Calculated properties

* rhombohedral ordered Ga0.5Sc0.5N (#166): PBEsol (remark: without LO-TO splitting) highest zone-center phonon frequency 637 cm⁻¹
* CaF2-type NiSi2, +3% biaxial strain in the (001) plane: PBE (remark: without LO-TO splitting) highest zone-center phonon frequency 356 cm⁻¹
* hexagonal ordered Ta0.5Nb0.5N (#174): PET-MAD-S 1.6 (machine-learned potential) (remark: without LO-TO splitting) highest zone-center phonon frequency 681 cm⁻¹
* ZrTa2W2C5 (Imm2): PET-OMat-S (machine-learned potential) (remark: without LO-TO splitting) highest zone-center phonon frequency 633 cm⁻¹
* trigonal PbSi4C5 (#156): PET-OMAD-S (machine-learned potential) (remark: without LO-TO splitting) highest zone-center phonon frequency 902 cm⁻¹
* t-Te, +1% biaxial strain in the (0001) plane: PET-MAD-S 1.6+D3(BJ) (machine-learned potential) (remark: without LO-TO splitting) highest zone-center phonon frequency 137 cm⁻¹ [experiment: unstrained Te (crystalline tellurium, P3121): highest zone-centre phonon 142 cm⁻¹ (Raman scattering)]
* tetragonal ZrNbCN (#123), -1% uniaxial strain along [001]: CHGNet 0.3.0 (machine-learned potential) (remark: without LO-TO splitting) highest zone-center phonon frequency 474 cm⁻¹
* rhombohedral SrCdF4 (#166): PET-MAD-S 1.6 (machine-learned potential) (remark: without LO-TO splitting) highest zone-center phonon frequency 339 cm⁻¹
* B2 FeCo: PBE (remark: without LO-TO splitting) highest zone-center phonon frequency 240 cm⁻¹
* monoclinic ordered Co2Hf0.5Zr0.5Si2 (#12): PET-OMat-S (machine-learned potential) (remark: without LO-TO splitting) highest zone-center phonon frequency 498 cm⁻¹
* ScTlSe2 (R-3m): PET-OMat-S (machine-learned potential) (remark: without LO-TO splitting) highest zone-center phonon frequency 252 cm⁻¹
* tetragonal Pb2InTaO6 (#123): MACE-MPA-0 (machine-learned potential) (remark: without LO-TO splitting) highest zone-center phonon frequency 738 cm⁻¹